First-principles data

Crystal  Symmetry  Case  Theory  Remark  Result  experimental value
Hf₂NbS₃Te₃  #156  -  EV93  -  density of states within about 0.2 eV of the Fermi level 0.503 states/eV per atom  -
VMn₂Si  #123  -  GGA-PBEsol  -  density of states within about 0.2 eV of the Fermi level 0.830 states/eV per atom; mean Fermi velocity 2.390 10⁵ m/s; spin polarisation near the Fermi level -48.61 %; largest spin moment on one atom 0.523 μB  -
W₃FeCo₄  #139  -  MACE-MPA-0 (machine-learned potential)  -  volume 12.5 Å³ per atom  -
TiV2NbO8  P2/m  at 2.5 GPa  DFT-LDA  -  net moment 0.21 μB per atom  -
Hg3Bi3Te5Se  Cm  -  GGA-PBEsol  -  lowest optical phonon at the zone centre (negative if imaginary) 34.59 cm⁻¹  -
V₄IrNi₃  #166  under 6 GPa pressure  GGA-PBEsol  -  change in volume -2.429 %  -
Mn₂Rh₃Ge  #164  -  PBEsol+DMFT  -  largest lasting moment of a d shell in the paramagnet 3.878 μB; largest instantaneous moment of a d shell 3.990 μB  -
SrMg₂Bi₂O₈  #148  -  HSE  -  energy of formation -1.60 eV per atom  -
NiAgBr6  C2/m  -  rev-vdW-DF2  -  energy of formation -0.42 eV per atom  -
Fe2Ni9Sn  P4/mmm  -  MACE-MPA-0 (machine-learned potential)  -  elastic constant C44 114.5 GPa; Poisson's ratio (Hill average) 0.298; longitudinal speed of sound in a polycrystal 5.921 km/s; transverse speed of sound in a polycrystal 3.175 km/s; elastic Debye temperature 464.7 K  -
BaBi₂S₆  #162  -  r²SCAN  -  hole mass (harmonic mean over directions) 1.919 m_e  -
YLuAl₂O₆  #164  +2% axial strain in the [11̄00] direction  PET-MAD-S 1.6 (machine-learned potential)  -  energy relative to the unstrained cell 2.672 meV/atom; uniaxial stress, positive in tension 3.724 GPa  -
BaGa₂PbO₆  #148  -  vdW-DF2  doubtful  hole mass (harmonic mean over directions) 3.923 m_e  -
Rb₂CuAuCl₂Br₄  #139  under 1.5 GPa pressure  GW (G0W0@HSE06)  doubtful  calculated smallest direct gap 1.004 eV  -
LaPt  #194  -  M11-L  -  density of states within about 0.2 eV of the Fermi level 0.672 states/eV per atom; mean Fermi velocity 5.120 10⁵ m/s  -
Ru₄Rh₃Co  #6  -  r²SCAN  -  density of states within about 0.2 eV of the Fermi level 0.969 states/eV per atom; spin polarisation near the Fermi level 6.34 %; largest spin moment on one atom 1.983 μB  -
NbMo₂S₄Se₂  #156  -  rev-vdW-DF2  -  volume 19.7 Å³ per atom  -
PbCdZnSe₃  #156  -  HSE  -  calculated smallest direct gap 2.074 eV  -
Mg₂HfPb  #123  shear strain of +2.25% between the [100] and [001] directions  HSE  -  calculated band gap 0.00 eV  -
Zr₂ZnAl  #123  -  HSE  -  volume 18.8 Å³ per atom  -
PbTe  Pm-3m  at 1.5 GPa  r2SCAN+SOC  -  calculated band gap 0.00 eV  PbTe (rock salt, Fm-3m) at ambient pressure: band gap = 0.19 eV (4 K, earlier experiment)
ScTaFeGe₂  #12  -  r²SCAN  -  elastic Debye temperature 412.4 K  -
In₄B₃P₇  #44  under 12 GPa pressure  r²SCAN  -  calculated smallest direct gap 0.522 eV  -
CsClF₆  #166  -  r²SCAN  -  volume 17.5 Å³ per atom  -
AlGaO₃  #15  under biaxial strain of -0.8% in the (001) plane  r²SCAN  -  volume 9.7 Å³ per atom  -
CaLa₃Pt₂Si₂  #2  -  vdW-DF3-opt1  doubtful: it includes the strain energy of another functional's geometry  energy relative to the Pm order -0.218 meV/atom  -
AgNbS₃  #11  -  r2SCAN+D3(BJ)  -  volume 19.6 Å³ per atom  -
L12 TiPt3  Pm-3m  -  HSE  doubtful: it includes the strain energy of another functional's geometry  energy of formation -1.01 eV per atom  -
Te₃As₄  #166  -3% axial strain in the [0001] direction  rev-vdW-DF2  -  calculated band gap 0.00 eV  -
Ni₂SiSe₄  #227  -  PET-OMat-S (machine-learned potential)  -  shear modulus (Hill average) 24.44 GPa; Young's modulus (Hill average) 66.38 GPa; elastic constant C11 96.77 GPa; elastic constant C12 68.30 GPa; elastic constant C44 35.11 GPa; Poisson's ratio (Hill average) 0.358  -
MnNiSn₄  #123  -  r2SCAN+SOC  not the ground state  net moment 0.62 μB per atom  -
copper cadmium germanium sulfide  #5  -  SCAN0  doubtful: it includes the strain energy of another functional's geometry  energy relative to the I-42m order 17.80 meV/atom  -